Crystal; System; lab value; Theory; Result
(110) B1 lead(II) telluride surface; 11.6 Å thick film; bulk PbTe (Fm-3m): band gap 0.3 eV (298 K); WC; theoretical band gap 0.28 eV
ε-gallium(II) selenide; 2D form, number of layers: 1; GaSe (P-6m2): ionisation energy 5.4 eV (ultraviolet photoemission in ultrahigh vacuum); PBE+D3(BJ); ionization potential 5.86 eV